- Ca2F2Te (I4/mmm), bismuth dopant on a tellurium site (BiTe), 1/5 substitution: vdW-DF3-opt1 calculated widest band gap in the vicinity of the Fermi level 1.255 eV, calculated energy of the lowest unoccupied state relative to the highest occupied state 0.000 eV
- Al2Ge2La, (11-20)-oriented film, ~8 Å thick: DFT (r2SCAN) work function 3.66 eV
- O6TaTi2(11-20) (P-31m), 9.9 Å thick film: DFT (PBEsol) surface formation energy 1.08 J m⁻²
- CaSb4V3 (Fmmm), niobium dopant on a vanadium site (Nb_V) (site 1 of 2), 1/12 substitution: DFT (PBEsol) density of states within about 0.4 eV of the Fermi energy 0.759 states/eV per atom
- Al3MnV12 (Pmmm), neutral vanadium vacancy (Vac_V) (site 1 of 5), 32-site supercell: DFT (r2SCAN) average outward displacement of the defect's nearest neighbors -0.019 Å, maximum host-atom displacement Δr_max 0.248 Å
- BaAu2Bi4 (P42/mnm), Mg substituting for Bi, 12.5% Mg: PBEsol+D3(BJ) density of states within about 0.4 eV of the Fermi energy 0.436 states/eV per atom
- MAX-phase InNZr2, carbon dopant on a nitrogen site (CN), 1/8 substitution: DFT (r2SCAN) density of states within about 0.4 eV of the Fermi energy 0.388 states/eV per atom
- Cu2HgS4Sb (Fmm2): DFT (PBEsol) density of states within about 0.4 eV of the Fermi energy 0.321 states/eV per atom
- Cu2Li2O6Te (C2/m), cadmium dopant on a lithium site (CdLi), 1/8 substitution: DFT (PBEsol) (remark: doubtful) total spin magnetic moment of the cell 0.049 Bohr magnetons, maximum local spin moment 0.519 Bohr magnetons
- Ag4Se4Si(010) (Cm), 8.8 Å thick film: DFT (r2SCAN) surface formation energy 0.23 J m⁻²
- Al4Pd5Ta (P4/mmm): rev-vdW-DF2 density of states within about 0.2 eV of the Fermi energy 0.439 states/eV per atom
- Ag2GeTe3(010) (Cmc21), 3.8 Å thick film: PET-OMat-S (machine-learned potential) surface formation energy 0.17 J m⁻²
- RhTeCl (C2/m), sheet, 2 layers: HSE06+D3(BJ) calculated Eg (direct) 1.959 eV; vs measured: bulk RhTeCl (C2/m): band gap = 0.7 eV (295 K, transmission EELS excitation onset)
- PSbSnZn (I212121), lead dopant on a tin site (PbSn), 1/8 substitution: WC (remark: doubtful: it includes the strain energy of another functional's geometry) ΔE_sub 0.62 eV
- As2Ba3Ca3P4 (P-62m), antimony dopant on an arsenic site (SbAs), 1/6 substitution: DFT (r2SCAN) calculated widest band gap in the vicinity of the Fermi level 0.386 eV, calculated energy of the lowest unoccupied state relative to the highest occupied state 0.386 eV
- C4Cu4Lu3Y (I-42m): r²SCAN+SOC volume per atom 15.0 Å³/atom
- HfPd4Pt3 (Immm): TM density of states within about 0.2 eV of the Fermi energy 0.876 states/eV per atom
- CoCuH6K2(11-20) (P-3m1), 11.1 Å thick film: SevenNet-l3i5 (machine-learned potential) surface formation energy 0.29 J m⁻²
- Sn4GeS5Se5, neutral S vacancy (site 2 of 5) in a sheet, 30-atom cell: HSEsol calculated widest band gap in the vicinity of the Fermi level 1.509 eV, calculated energy of the lowest unoccupied state relative to the highest occupied state 1.509 eV
- Co2RuTa(100) (I4/mmm), 9.2 Å thick film: v2-sregTM density of states within about 0.2 eV of the Fermi energy 1.218 states/eV per atom
- CrB-type BNb (Cmcm), palladium dopant on a niobium site (PdNb), 1/14 substitution: r²SCAN+D3(BJ)+SOC density of states within about 0.4 eV of the Fermi energy 0.292 states/eV per atom
- O3SiZn ilmenite(11-20), 4.8 Å thick film: DFT (r2SCAN) surface formation energy 1.30 J m⁻²
- PtPd2Ni4 (R3m), (11-20) surface, 6.6 Å film: r²SCAN+rVV10 density of states within about 0.2 eV of the Fermi energy 0.810 states/eV per atom, DOS spin polarization near EF -58.30 %, maximum local spin moment 1.181 Bohr magnetons
- Pb2Cd6Se4Te3S (Fmm2): PET-OMat-S (machine-learned potential) (remark: doubtful: the cell and its end members may not have kept one structure) mixing energy relative to PbCd3Se2Te2 and PbCd3Se2S2 in the Pmm2 structure -1.795 meV per atom